{"formula": "pyrite-type PtAs2", "case": "r2SCAN-optimized structure", "xc": "PBE0", "computed E_g [eV]": 1.13, "expt.": "band gap 0.5 eV (polycrystal, thermal gap, approximate, sintered sample, resistivity vs temperature)"}
{"formula": "YbB6", "sg": "Pm-3m", "xc": "vdW-DF2", "magnetic moment [μB per atom]": 0.00}
{"formula": "hexagonal P4O10", "sg": "No. 161", "xc": "revTPSS", "atomic volume [Å³/atom]": 19.5, "expt.": "volume 14.59 Å³/atom (diffraction)"}
{"formula": "rock-salt YS", "sg": "No. 225", "case": "r2SCAN-optimized structure", "xc": "RPA", "bulk modulus K [GPa]": 109, "expt.": "bulk modulus 93 GPa"}
{"formula": "1T-ZrS2", "case": "r2SCAN+rVV10 optimized structure", "xc": "PBEsol", "remark": "on the structure from r²SCAN+rVV10, of the electrons alone, at long wavelengths", "real part of the refractive index": 3.11, "Δn": 1.01, "expt.": "refractive index 1.74 (along c)"}
{"formula": "LiZnP", "sg": "F-43m", "xc": "PBEsol", "E_f [eV/atom]": -0.56}
{"formula": "SmCrO3", "sg": "Pnma", "xc": "r2SCANh", "E_f [eV/atom]": -3.24}
{"formula": "NaBO2", "sg": "No. 167", "xc": "PBEsol", "atomic volume [Å³/atom]": 10.9, "expt.": "volume 11.08 Å³/atom (diffraction)"}
{"formula": "pyrite-type ZnS2", "xc": "LAK", "E_f [eV/atom]": -0.54}
{"formula": "stibnite Sb2S3", "xc": "B3LYP", "computed direct band gap [eV]": 2.51, "expt.": "smallest direct gap 1.72 eV (single crystal, optical absorption)"}
{"formula": "monoclinic NiP2", "xc": "HSE06+D3", "remark": "D3 may have made this false", "computed E_g [eV]": 1.02, "expt.": "optical gap 0.73 eV (300 K, direct)"}
{"formula": "Ni3V2O8", "sg": "No. 64", "xc": "vdW-DF-cx", "lattice parameter along the a axis [angstrom]": 5.832, "unit cell dimension b [angstrom]": 11.347, "cell parameter along the c axis [angstrom]": 8.144, "expt.": "a = 5.936, b = 11.42, c = 8.24 Å (on the paper's own axes)"}
{"formula": "YGa2", "sg": "No. 191", "xc": "r2SCAN+D3", "E_f [eV/atom]": -0.80, "expt.": "formation enthalpy -204 kJ/mol (give or take 0.024, by direct synthesis calorimetry)"}
{"formula": "cubic BAs", "sg": "No. 216", "xc": "HSE06", "atomic volume [Å³/atom]": 13.6, "expt.": "volume 13.63 Å³/atom (diffraction)"}
{"formula": "Rb2In2(Te4O10)(TeO3)2", "sg": "P-1", "xc": "rev-vdW-DF2", "atomic volume [Å³/atom]": 17.4, "expt.": "volume 17.27 Å³/atom (298 K, diffraction)"}
{"formula": "beta-Ag2MoO4", "xc": "vdW-DF2", "remark": "without LO-TO splitting", "highest optical phonon frequency at Γ [1/cm]": 799, "expt.": "highest zone-centre phonon 872 cm⁻¹ (powder, 295 K, micro-Raman)"}
{"formula": "TiOCl", "sg": "Pmmn", "xc": "vdW-DF-cx", "lattice parameter along the a axis [angstrom]": 3.221, "unit cell dimension b [angstrom]": 3.989, "cell parameter along the c axis [angstrom]": 7.595, "expt.": "a = 3.354 Å (295 K, powder X-ray Rietveld refinement, on the paper's own axes)"}
{"formula": "Li2In2SiS6", "sg": "No. 9", "xc": "revPBE", "E_f [eV/atom]": -0.84}
{"formula": "Tl", "sg": "No. 194", "xc": "vdW-DF2", "G (polycrystalline average) [GPa]": 4.00, "isotropic Young's modulus [GPa]": 11.2, "isotropic transverse contraction ratio": 0.405, "stiffness matrix element C11 [GPa]": 23.5, "stiffness matrix element C12 [GPa]": 18.5, "stiffness matrix element C13 [GPa]": 15.7, "expt.": "shear modulus 2.8 GPa (hexagonal), Young's modulus 7.89 GPa, Poisson's ratio 0.45 (α-Tl, hcp), C11 40.8 GPa (single crystal, 300 K, ultrasonic pulse-echo), C12 35.4 GPa (single crystal, 300 K), C13 29 GPa (single crystal, 300 K, ultrasonic pulse-echo)"}
{"formula": "huebnerite MnWO4", "xc": "r2SCAN+D4", "remark": "the highest of several in any direction; with HSE06's ε∞", "zone-center LO phonon frequency [1/cm]": 883}
{"formula": "eta-TiNi3", "sg": "No. 194", "xc": "optB86b-vdW", "G (polycrystalline average) [GPa]": 103, "isotropic Young's modulus [GPa]": 265, "isotropic transverse contraction ratio": 0.285, "stiffness matrix element C11 [GPa]": 354, "stiffness matrix element C12 [GPa]": 140, "stiffness matrix element C13 [GPa]": 119}
{"formula": "Cs2AgSbCl6 double perovskite", "sg": "Fm-3m", "xc": "HSEsol", "computed E_g [eV]": 2.05}
{"formula": "ZnAs2", "sg": "P21/c", "xc": "rev-vdW-DF2", "lattice parameter along the a axis [angstrom]": 9.315, "unit cell dimension b [angstrom]": 7.731, "cell parameter along the c axis [angstrom]": 8.078, "angle between the a and c axes [°]": 102.53, "expt.": "a = 9.287, b = 7.691, c = 8.01 Å (X-ray diffraction, on the paper's own axes)"}
{"formula": "A15 V3Si", "sg": "No. 223", "xc": "optB86b-vdW", "atomic volume [Å³/atom]": 12.8, "expt.": "volume 13.30 Å³/atom (diffraction)"}